First-principles data

Task: estimate the the RPA on formation and cohesion (on r2SCAN's orbitals) result for B-Ta$_2$O$_5$.
Answer: formation energy by the RPA -3.00 eV per atom and cohesive energy by the RPA 7.06 eV per atom
As measured, Ta2O5 (phase not stated) has a formation enthalpy of -2020 kJ/mol. As measured, Ta2O5 (rhombic) has a cohesive energy of 7.1745 eV per atom (0 K).

Q: What does r²SCAN give for Li3CuV4O12 (space group C2)?
A: The volume is 13 Å³/atom.

Task: estimate the HSE result for Bi$_2$(SeO$_3$)$_2$(SeO$_4$) (space group C2/c).
Answer: volume 16 Å³/atom
When it is measured, the volume is 14.59 Å³/atom (173 K, diffraction).

Q: What does r2SCAN+U give for Mg3MnO4 (space group Cmmm)?
A: The volume is 10 Å³/atom.

Q: What does G₀W₀@HSE06 give for alpha-BaAlF$_5$ (start: HSE06)?
A: The least direct gap by G0W0 from HSE06 is 12.95 eV and the excess of the least direct gap over the band gap by G0W0 from HSE06 is 0.00 eV.

Task: estimate the r2SCAN+DMFT at 600 K with a fixed double counting result for Co$_{21}$In$_2$B$_6$ (space group Fm$\bar{3}$m).
Answer: magnetic ions' share of the states at the poorer edge of the gap by DMFT, taken as 0 if there is no gap or a wide band sets it 0.00 % and mean lasting moment of the Co atoms by DMFT 0.35 μB

Task: estimate the r²SCAN result for Cd$_2$ZnO$_3$ (space group Imm2).
Answer: volume 15 Å³/atom

Q: What does r2SCAN+rVV10 give for Cd$_5$TeSe$_4$(130) surface (space group I$\bar{4}$)?
A: The surface energy is 0.6 J/m2.

Q: What does r²SCAN give for Sc$_2$WO$_6$(211) surface (space group P4$_2$/mnm)?
A: The surface energy is 1.2 J/m2.

Q: What does r²SCAN give for Ba$_3$Ga$_4$ (space group Immm) (remark: the magnetic order is undecided)?
A: The largest atomic moment is 0.02 μB, the magnetisation is 0.02 T and the size of the spin polarisation at Fermi level is 9 %.

Q: What does r2SCAN+rVV10 give for chalcopyrite CuInTe$_2$?
A: The bulk modulus is 52 GPa.
In experiments on CuInTe2 (I-42d), the bulk modulus is 45.4 GPa (chalcopyrite).

Task: estimate the r²SCAN result for monoclinic Nb$_6$C$_5$.
Answer: net moment 0.0 μB/atom

Task: estimate the r²SCAN result for double perovskite Sr$_2$YTaO$_6$.
Answer: bulk modulus 150 GPa

Q: What does r²SCAN give for Ag$_2$Cu$_2$O$_3$ (space group I4$_1$/amd)?
A: The density is 7.03 g/cm³, the energy above competing phases is 6 meV/atom and the cohesive energy is 3.64 eV/atom.

Q: What does AFQMC on cohesion (with the RPA's size correction) give for KMgAs (space group P4/nmm)?
A: The cohesive energy by AFQMC is 2.60 eV per atom and the share of the cohesive energy that comes from correlation is 43.5 %.

Q: What does r²SCAN give for BaMg$_2$RhH$_8$(112) surface (space group P4$_2$/mmc)?
A: The work function is 2.9 eV.